With r2SCAN, we obtain for Ba₂FeO₄ (P2₁/c) a maximum magnetic moment on an individual atom of 2.79 Bohr magnetons, a net magnetization of 0.00 T and an energy by which FM order is favored over the best competing order of -8 meV per magnetic atom. Calculations on BaBiBS4 (C2/m) with r2SCAN yield a volume of 25.6 Å³/atom. In the lab, BaBiBS4 (C2/m) shows a volume of 24.76 Å³/atom (293 K, diffraction). Calculations on Ag₂CdSiS₄ (I4̄) (temperature: 300) with r2SCAN yield a c-axis lattice thermal conductivity at 300 K from the Boltzmann transport equation with r2SCAN of 0.43 W/m-K. With r2SCAN+rVV10, we obtain for InSbTe(001) surface (Pnma) a valence band maximum below the vacuum level of 5.40 eV. Calculations on La₃YO₆ (R3̄) with HSE06 yield a calculated smallest direct gap of 5.38 eV. With r2SCAN+rVV10, we obtain for Y₃Pd₂ (R3̄) a spin polarization of the current (negative for minority spin) of 0.00 %, a root-mean-square band velocity at EF of 1.83 10⁵ m/s, an ωp,min over all directions of 1.78 eV, a resistivity–mean free path product of 27.2 10⁻¹⁶ Ω m², a ρ0λ along the optimal transport axis of 22.0 10⁻¹⁶ Ω m² and a ρλ along the worst axis of 30.8 10⁻¹⁶ Ω m². With DFT (HSE06), we obtain for MgMn₂SnO₆ (R3) (start: HSE06) a HSE06 starting-point band gap for G0W0 of 1.30 eV. Calculations on Y₅Co₂Au (I4/mcm) with r2SCAN yield an integrated solar absorptance A_sol of an optically flat surface of 42 %, a visible light transmission (VLT) at 10 nm film thickness of 27 %, a localized surface plasmon resonance quality factor −ε1/ε2 at 633 nm of 0.15, a spectral reflectance at 633 nm of 55 % and a redness minus yellowness (a* − b*) of 0.7. With Ziman's formula (on r2SCAN's electron-phonon coupling, with PBEsol's spin-orbit correction), we obtain for HfNb₃C₄ (Pm3̄m) a phonon-limited temperature coefficient of resistivity α (300 K) of 0.402 % per K. With phonons alone in r2SCAN, at 300 K, we obtain for Y₄P₃ (R3̄m) a r2SCAN electron mean free path at 300 K, including any spin-orbit correction of 14.2 nm and a phonon-limited electrical resistivity at 300 K of 30.52 micro-ohm cm. With isotropic Eliashberg theory in r2SCAN, we obtain for Mg2Cd5In5 (C2/m) a superconducting critical temperature Tc (isotropic Migdal–Eliashberg, r2SCAN) of 2.1 K. With r2SCAN+D4, we obtain for As₄Te₃Se₃(0001) surface (R3m) a surface energy σ of 0.15 J/m^2. With r2SCAN+rVV10, we obtain for TlBiP₂Se₆(011) surface (P2₁/c) (remark: perhaps lowered by a distortion) a surface energy σ of 0.34 J/m^2. With r2SCAN, we obtain for Al₂O₃ (Pna2₁) a r2SCAN electronic dielectric constant of 3.03. Measurements on Al2O3 (phase not stated) find an electronic permittivity of 3.1 (square of refractive index). With r2SCAN+rVV10, we obtain for Cs₃Te₂Se₂ (P1̄) a spin polarization of the current (negative for minority spin) of 0.00 %, a root-mean-square band velocity at EF of 3.12 10⁵ m/s, an ωp,min over all directions of 0.47 eV, a resistivity–mean free path product of 50.1 10⁻¹⁶ Ω m², a ρ0λ along the optimal transport axis of 19.4 10⁻¹⁶ Ω m² and a ρλ along the worst axis of 279.9 10⁻¹⁶ Ω m². Calculations on BaPd₄Tl₂ (I4/mcm) with Meep, on r2SCAN yield a polarization extinction ratio (PER) of the wire grid at 193 nm of 13.2 dB and a wire-grid transmittance T at λ = 193 nm of 24 %. Calculations on NiSbSe (P213) with r2SCAN yield a density of 7.57 g/cm³, a decomposition energy ΔEd (compound minus competing phases) of -15 meV atom⁻¹, a cohesive energy of the solid of 3.54 eV atom⁻¹ and an electronic DOS g(EF) of 0.46 per eV per atom. With r2SCAN, we obtain for La₂PSe (R3̄m) a λ⟨ω²⟩ (r2SCAN) of 90 meV² and an α²F-weighted log-average phonon energy from r2SCAN of 16.1 meV. With DD-r2SCANH with spin-orbit coupling, we obtain for Cs₂AgNbSe₄ (Fddd) an offset of the lowest direct gap above the band gap computed with DD-r²SCANH of 0.11 eV. Calculations on Y₅GaTe₄ (I4/m) with r2SCAN+rVV10 yield a ⟨ε2^inter⟩ (λ = 800–2500 nm) of 7.5, an average 700–1350 nm optical absorption per particle volume for a small spherical nanoparticle in water of 11.1 μm² per μm³ and an average 400–700 nm optical absorption per particle volume for a small spherical nanoparticle in water of 17.9 μm² per μm³. With r2SCAN, we obtain for MnCoB₃ (Cmcm) a maximum magnetic moment on an individual atom of 2.61 Bohr magnetons, a net magnetization of 0.00 T, an abs((N_↑ − N_↓)/(N_↑ + N_↓)) at EF of 0.00 % and an energy by which FM order is favored over the best competing order of -95 meV per magnetic atom. With MPB, on r2SCAN with the gap of HSE06, we obtain for MgBe2P2 (P-3m1) a min. pitch of two adjacent waveguides operating at 1550 nm of 1239 nm. Calculations on Bi₂Mg₄O₉ (P3̄c1) with r2SCAN's bands fitted to HSE06's (with spin-orbit coupling) yield an E_CBM − E_VBM of the bands used (HSE06+SOC) of 3.06 eV. Calculations on Cd2Zn2Te3Se (C2) with r2SCAN, on the structure from r2SCANh yield an electronic contribution to the dielectric constant (r2SCAN) of 7.48.